{"compound": "HfNi2P2", "space_group": "P-3m1, #164", "method": "DFT-r2SCAN", "volume per atom [Å^3/atom]": 14.0}
{"compound": "Zr2S3Se", "space_group": "Pm, #6", "method": "r²SCAN+rVV10", "volume per atom [Å^3/atom]": 23.6}
{"compound": "Mg2SiSe4", "space_group": "I-42m, #121", "method": "PET-OMat-S (machine-learned potential)", "volume per atom [Å^3/atom]": 27.7}
{"compound": "Na3In2GaO6", "space_group": "P-31m, #162", "system": "uniaxially strained by -2% along [0001]", "method": "DFT-PBEsol", "volume per atom [Å^3/atom]": 11.8}
{"compound": "InGaZnO4", "space_group": "R3m, #160", "system": "pressure: 16 GPa", "method": "MACE-MPA-0 (machine-learned potential)", "volume per atom [Å^3/atom]": 11.2}
{"compound": "Ti6InGe", "space_group": "P-6m2, #187", "method": "SCAN+rVV10", "volume per atom [Å^3/atom]": 16.8}
{"compound": "Gd3Pd5RhIn3", "space_group": "Imm2, #44", "method": "DFT-PBEsol", "volume per atom [Å^3/atom]": 18.9}
{"compound": "Ge3Si", "space_group": "Pmma, #51", "method": "rSCAN", "volume per atom [Å^3/atom]": 22.2}
{"compound": "A15 V3Pt", "space_group": "Pm-3n, #223", "system": "uniaxially strained by +1.5% along [110]", "method": "DFT-r2SCAN", "volume per atom [Å^3/atom]": 13.8, "lab value": "unstrained V3Pt (Pm-3n): volume = 13.89 Å³/atom (diffraction)"}
{"compound": "Sn2SiC", "space_group": "P3m1, #156", "method": "PET-OMat-S (machine-learned potential)", "volume per atom [Å^3/atom]": 22.0}
{"compound": "SrSc2ZrO6", "space_group": "P-3m1", "method": "DFT-r2SCAN", "volume per atom [Å^3/atom]": 13.6}
{"compound": "CdHgZn2S4", "space_group": "I-4, #82", "method": "PET-OMAD-S (machine-learned potential)", "volume per atom [Å^3/atom]": 21.9}